Q: What does DFT (r2SCAN) give for monoclinic Ti6C3N2 [C2/m]?
A: The EPC constant λ is 0.303 and the electron MFP at 300 K is 7.974 nm.

Q: What does HISS give for tetragonal LaPt2As2 (lanthanum platinum arsenide) [I4/mmm]?
A: The DOS within ~0.2 eV of EF is 0.366 states/eV per atom.

Q: What does hybrid DFT (HSE06) give for monoclinic yttrium niobate (YNbO4) [P2/c] (-2.4% uniaxial deformation along [100])?
A: The theoretical minimum direct band gap is 5.403 eV, the energy difference ΔE with respect to the unstrained lattice is 5.575 meV per atom and the uniaxial stress (tension positive) is -6.046 GPa.
Measurements on unstrained YNbO4 (C2/c) find a band gap of 4.1 eV (powder, absorption edge and luminescence excitation).

Q: What does DFT (r2SCAN) give for RbYIn2Cl6 [R3]?
A: The reciprocal of the direction-averaged inverse hole effective mass is 4.538 mₑ, the C11 is 22.75 GPa, the C12 is 21.91 GPa, the C13 is 9.59 GPa and the C33 is 7.52 GPa.